Calculated properties

Formula; Space group; System; Method; Remark; Result; measured
WSnS2Se2; R3m, No. 160; at 4.5 GPa; r²SCAN+D3(BJ); -; theoretical energy band gap 0.00 eV; -
NbMoPt6; P4/mmm, No. 123; -1% equibiaxial strain in (001); r2SCAN; -; theoretical energy band gap 0.00 eV; -
Fe3Pt2Pd; P4/mmm, No. 123; ↑↑↓; LDA; -; magnetic moment per atom 0.51 μB/atom; -
Pd4Cd5; C2/m, No. 12; -; r2SCAN; -; cell volume per atom 17.5 Å3/atom; -
ScPtPd2; P4/mmm, No. 123; -; r2SCAN; -; θD^el 332.4 K; -
Ti3C2O; C2/m; -; LDA; doubtful: it includes the strain energy of another functional's geometry; formation energy from the elements -1.78 eV per atom; -
C9H11NO3; P1, No. 1; at 2 GPa; HSE06+D3(BJ); doubtful: the cell isn't fully relaxed; cell volume per atom 8.1 Å3/atom; C9H11NO3 (P1) at ambient pressure: volume = 9.32 Å³/atom (173 K, diffraction)
BaAl2Ga2O7; P63/m, No. 176; at 6 GPa; r2SCAN; -; cell volume per atom 11.8 Å3/atom; -
MnFe4Co2Pd; I4/mmm, No. 139; -; MACE-MPA-0 (machine-learned potential); without LO-TO splitting; maximum zone-center phonon frequency (no LO-TO splitting) 293 cm^-1; -
Bi4P3Se; Pm; -; PBEsol+D3(BJ); doubtful: it includes the strain energy of another functional's geometry; formation energy from the elements -0.01 eV per atom; -
PdNi2Cd; P4/mmm; -; PBEsol+SOC; -; "mean density of states in a window of roughly ±0.2 eV centred on EF 1.063 states/eV per atom; highest spin moment of any atom 0.445 Bohr magnetons; largest single-atom μ_orb (magnitude) 0.039 Bohr magnetons"; -
AgZnGaS3; Cm, No. 8; +2% equibiaxial strain in (001); HSE06; -; cell volume per atom 21.5 Å3/atom; -
Mo2WAl; P4/mmm, No. 123; -; PBEsol; without LO-TO splitting; maximum zone-center phonon frequency (no LO-TO splitting) 337 cm^-1; -
CsLaCdSe3; Cmcm, No. 63; -; PET-MAD-S 1.6+D3(BJ) (machine-learned potential); -; formation energy from the elements -1.67 eV per atom; -
LiRhSe2; P-3m1, No. 164; at 8 GPa; PET-OMAD-S (machine-learned potential); -; cell volume per atom 15.6 Å3/atom; -
YInAl2N4; C2/m, No. 12; -; r2SCAN; -; CBM effective mass 0.52 mₑ; -